{"formula": "Li2KICl2", "sg": "I-42m", "case": "on the lattice of Li2TlICl2", "xc": "DFT-HSE06", "mean distance to the nearest neighbour [Å]": 2.633, "mean distance from the K site to its 8 nearest neighbours [Å]": 3.553}
{"formula": "AlPd₇", "sg": "No. 2", "xc": "DFT-PBEsol", "volume [Å³/atom]": 14}
{"formula": "Bi₂CdO₆", "sg": "No. 162", "xc": "LAK", "volume [Å³/atom]": 15, "experiment": "Bi2CdO6 (P321): volume 13.93 Å³/atom (diffraction)"}
{"formula": "S₆TiVZr", "sg": "No. 156", "case": "at the lattice parameters of HfZrVS₆", "xc": "DFT-HSE06", "magnetic moment [μB/atom]": 0.1}
{"formula": "C₁₀H₈Cl₂F₂N₂Pt", "sg": "No. 2", "case": "at p = 1.5 GPa", "xc": "HISS", "remark": "doubtful", "hole mass (harmonic mean over directions) [m_e]": 6.402}
{"formula": "Sn2PtSe5S", "sg": "Cm", "xc": "MS-PBEl", "calculated smallest direct gap [eV]": 1.125}
{"formula": "CdRb₄SiSnZn", "sg": "No. 8", "xc": "AM05", "remark": "doubtful: it includes the strain energy of another functional's geometry", "formation energy [eV/atom]": -0.1}
{"formula": "Mo₂Ta₂W₃", "sg": "No. 166", "case": "ε_biax = +2% in the (0001) plane", "xc": "HSE12s", "density of states within about 0.2 eV of the Fermi level [states/eV per atom]": 0.346, "energy relative to the unstrained cell [meV/atom]": 16.06, "mean in-plane stress, positive in tension [GPa]": 7.902}
{"formula": "ordered AlP₀.₅As₀.₅", "sg": "No. 160", "case": "ε_biax = -2.4% in the (101̄0) plane, all other strains zero", "xc": "PET-OMAD-S (machine-learned potential)", "energy relative to the unstrained cell [meV/atom]": 15.12, "mean in-plane stress, positive in tension [GPa]": -4.822}
{"formula": "Hf3Ga5", "sg": "Pmmm", "xc": "DFT-PBEsol", "density of states within about 0.2 eV of the Fermi level [states/eV per atom]": 0.472}
{"formula": "Hg₄SSe₂Te", "sg": "No. 160", "case": "ε_biax = +1.5% in the (101̄0) plane", "xc": "DFT-PBEsol", "volume [Å³/atom]": 30}
{"formula": "CrBrI2", "sg": "Amm2", "xc": "PBEsol+SOC", "remark": "not the ground state", "calculated band gap [eV]": 0.7}
{"formula": "As₃GaIn₄Sb₂", "sg": "No. 44", "xc": "DFT-r2SCAN", "density of states within about 0.2 eV of the Fermi level [states/eV per atom]": 0.516}
{"formula": "GeNiTi", "sg": "No. 189", "case": "ε_biax = -0.8% in the (101̄0) plane", "xc": "DFT (LDA)", "density of states within about 0.2 eV of the Fermi level [states/eV per atom]": 0.671}
{"formula": "2H-WTe2", "sg": "P63/mmc", "case": "-0.75% uniaxial strain along [11-20]", "xc": "TASK", "calculated band gap [eV]": 1.2, "experiment": "WTe2 (1T' monolayer, Pmn21): band gap 0.06 eV (monolayer, film, doped, ARPES)"}
{"formula": "Co₂PtSi₂Ti", "sg": "No. 115", "xc": "DFT (LDA)", "formation energy [eV/atom]": -0.3}
{"formula": "rock-salt cobalt(II) oxide", "sg": "No. 225", "case": "ε_biax = +0.8% in the (110) plane", "xc": "PET-OMat-S (machine-learned potential)", "remark": "not the ground state", "volume [Å³/atom]": 10, "experiment": "unstrained CoO (Fm-3m): volume 9.71 Å³/atom (diffraction)"}
{"formula": "CrTe₄V₄", "sg": "No. 87", "xc": "DFT-r2SCAN", "volume [Å³/atom]": 21}
{"formula": "Co₂NiTa", "sg": "No. 123", "xc": "DFT-r2SCAN", "formation energy [eV/atom]": -0.2}
{"formula": "Co₅Fe₂Ni₅", "sg": "No. 12", "case": "ε_biax = -1% in the (010) plane", "xc": "DFT-r2SCAN", "magnetic moment [μB/atom]": 1.5}
{"formula": "BrHgI", "sg": "No. 36", "case": "at p = 1 GPa", "xc": "DFT (LDA)", "calculated band gap [eV]": 1.9, "experiment": "BrHgI (alloy, Cmc21) at ambient pressure: band gap 2.7 eV (approximate absorption edge from UV-vis diffuse reflectance)"}
{"formula": "Nb₂O₆Sc", "sg": "No. 2", "xc": "r²SCAN-L", "remark": "doubtful: it includes the strain energy of another functional's geometry", "energy relative to the P21/c order [meV/atom]": 7.145}
{"formula": "HfLiNbO₆Sr", "sg": "No. 216", "xc": "WC", "calculated smallest direct gap [eV]": 2.538}
{"formula": "C₂₄H₂₀ClNO₂Se₂", "sg": "No. 2", "xc": "rev-vdW-DF2", "hole mass (harmonic mean over directions) [m_e]": 5.419}
{"formula": "B₃Ga₄P₇", "sg": "No. 44", "case": "at the lattice parameters of Al₄B₃P₇", "xc": "PBEsol+D3", "calculated band gap [eV]": 0.5}
{"formula": "L12 Fe3Ga", "sg": "Pm-3m", "xc": "DFT-r2SCAN", "magnetic moment [μB/atom]": 1.8}
{"formula": "CoTa₈", "sg": "No. 139", "xc": "EAM (force field)", "shear modulus (Hill average) [GPa]": 56.89, "Young's modulus (Hill average) [GPa]": 154.0, "elastic constant C11 [GPa]": 207.1, "elastic constant C12 [GPa]": 154.8, "elastic constant C13 [GPa]": 153.8, "elastic constant C33 [GPa]": 241.0}
{"formula": "As₃GaIn₃P", "sg": "No. 123", "xc": "DFT-r2SCAN", "density [g/cm³]": 6.466, "mean distance to the nearest neighbour [Å]": 2.718, "lattice constant a [Å]": 3.937, "lattice constant c [Å]": 11.10, "mean distance from the P site to its 6 nearest neighbours [Å]": 2.768}
{"formula": "As₂CaLaPd₂", "sg": "No. 164", "xc": "DFT-r2SCAN", "formation energy [eV/atom]": -1.3}
{"formula": "NbPt₄SSe₉", "sg": "No. 156", "xc": "PBEsol+DMFT", "largest lasting moment of a d shell in the paramagnet [μB]": 0.334, "largest instantaneous moment of a d shell [μB]": 1.720, "mass enhancement of the quasiparticles": 1.187}
{"formula": "C₄MoSi₂Ta", "sg": "No. 156", "case": "P3m1-type order, 30% pairs of dissimilar atoms", "xc": "DFT-PBEsol", "density of states within about 0.4 eV of the Fermi level [states/eV per atom]": 0.425, "energy relative to the P3m1 order with 20% unlike pairs [meV/atom]": 63.05}
{"formula": "Mg₂S₅Se₂Sn₅", "sg": "No. 160", "xc": "SCAN", "density of states within about 0.4 eV of the Fermi level [states/eV per atom]": 0.053}